Computed values

crystal & space group & system & measured & functional & remark & result \\
\hline
Br1 F1 Sn1 & C2/m & - & - & HSE06 & - & calculated direct band gap 3.200 eV \\
Ba1 H1 Hg1 P1 & P4/nmm & - & - & mBEEF & - & volume 22.8 Å³/atom \\
Au2 S1 Te1 & Cmc21 & - & - & LDA & - & DOS near E_F (about ±0.2 eV) 0.298 states/eV per atom \\
Nb6AlBi & Pm-3 & - & - & HSE06 & without LO-TO splitting & maximum zone-center phonon frequency (no LO-TO splitting) 268 cm-1 \\
Cd1 Cu3 S6 Zn2 & P3m1 & - & - & MACE-MPA-0 (machine-learned potential) & - & heat of formation -0.43 eV per atom \\
Nb1 Ru3 & Pm-3m & in the NbNi3 lattice & - & PBEsol & - & lowest zone-centre optic mode frequency (negative when imaginary) 220.4 cm-1 \\
SnS2 & Fd-3m & +1.8% shear strain between [001] and [110] & - & r2SCAN & - & strain-induced change in total energy 0.923 meV atom⁻¹; shear stress τ 0.694 GPa \\
Cd1 Mg2 Pt1 Sr1 & I4mm & in the SrMg2PtIn lattice & - & vdW-DF3-opt2 & - & DOS near E_F (about ±0.2 eV) 0.510 states/eV per atom \\
K2 P2 Si1 & Ibam & - & - & r2SCAN & - & heat of formation -0.62 eV per atom \\
Au1 Ga1 Hf1 & F-43m & - & - & PBEsol & doubtful & ε_s 23.0 \\
Zr2FeZn & P4/mmm & - & - & HSE06 & - & DOS near E_F (about ±0.2 eV) 0.444 states/eV per atom; spin polarization around the Fermi energy -3.35 %; maximum site-projected spin moment 2.680 μB \\
Cu1 Ti3 & P4/mmm & - & volume 15.53 Å³/atom (diffraction) & MACE-MPA-0 (machine-learned potential) & - & volume 15.9 Å³/atom \\